Formula  Space group  System  Functional  Remark  Result  lab value
lillianite Bi2Pb3S6  -  -  vdW-DF-cx  -  elastic tensor component C33 96.7 GPa; elastic tensor component C44 7.3 GPa; elastic tensor component C66 41.3 GPa  -
marcasite-type iron diselenide  Pnnm  -  PET-OMAD, Reuss's bound at 300 K, on a structure that the potential relaxed and DFT didn't  -  bulk modulus 122 GPa  bulk modulus = 114.1 GPa (marcasite-type orthorhombic, single crystal, 300 K, single-crystal X-ray microdiffraction in diamond anvil cell)
ulexite (NaCaB5O6(OH)6·5H2O)  -  -  BLYP, Reuss's bound, as under hydrostatic pressure  -  bulk modulus 25 GPa  -
AuNb3  Pm-3n  -  r²SCAN0  -  volume 18 Å3/atom  volume = 17.56 Å³/atom (diffraction)
B2 RuZr  -  -  r2SCAN  -  a 3.260 Å  a = 3.253 Å (diffraction)
bismuth thiophosphate  Ibca  geometry from r2SCAN plus rVV10 nonlocal correlation  LC-ωPBE  -  theoretical energy gap 6.8 eV  -
zinc aluminate spinel  -  -  r²SCAN+D4  the highest of several  LO phonon frequency at Γ 837 cm^-1  -
tenorite (cupric oxide)  -  -  HSEsol  the highest polar mode's  TO(Γ) frequency 572 cm^-1  -